First-principles data

We ran DFT-PBEsol on D023 MnPd3 in I4/mmm (+1% biaxial strain in the (100) plane) and found that its N(E) within ~0.2 eV of EF is 0.933 states/eV per atom, its spin polarization near the Fermi level is -0.27 %, its maximum local spin moment is 3.872 Bohr magnetons, its E_strain is 1.112 meV/atom and its half-trace of the in-plane stress tensor (compression negative) is 1.403 GPa. In the lab, unstrained MnPd3 (I4/mmm) shows an ordered moment of 4 μB (powder, for Mn, neutron diffraction).

When MnNi7 in Cmmm (using the MnPd7 cell parameters) is calculated with DFT-PBEsol, the N(E) within ~0.2 eV of EF is 1.694 states/eV per atom, the spin polarization near the Fermi level is -76.99 %, the maximum local spin moment is 3.810 Bohr magnetons, the magnetocrystalline anisotropy energy (positive for an easy axis) is -0.063 meV/atom, the Ku is -0.702 MJ/m³ and the M_orb for the most magnetic atomic species is 0.014 Bohr magnetons.

When AuNi2Zn in I4/mmm (-2.25% biaxial (001) strain at constant perpendicular cell length) is calculated with DFT-r2SCAN (remark: doubtful: the average over energy may be far from the value at the Fermi level itself, and can even change the other way), the N(E) within ~0.2 eV of EF is 0.792 states/eV per atom.

When A15 Cr3Pt (+2.25% biaxial (111) strain at constant perpendicular cell length) is calculated with rSCAN, the N(E) within ~0.2 eV of EF is 1.515 states/eV per atom.